DFT results

Ge₃N₄ (I-43d)
functional: rev-vdW-DF2
computed widest gap in the density of states around E_F: 1.933 eV
computed ε(lowest unoccupied) − ε(highest occupied): 1.933 eV

AlGa₅N₆ (Cm)
functional: PBEsol+D3
remark: doubtful: it includes the strain energy of another functional's geometry
enthalpy of formation: -0.73 eV/atom

rhombohedral CrBr₃, 2D slab, layer count 2
functional: LDA
computed band-gap energy: 1.30 eV
measured: bulk CrBr3 (R-3): optical gap 1.68 eV (4.2 K, optical absorption)

alpha-MgH₂, (0 0 1) facet, film thickness 18.0 Å
functional: HSE06
electron affinity (EA): 1.65 eV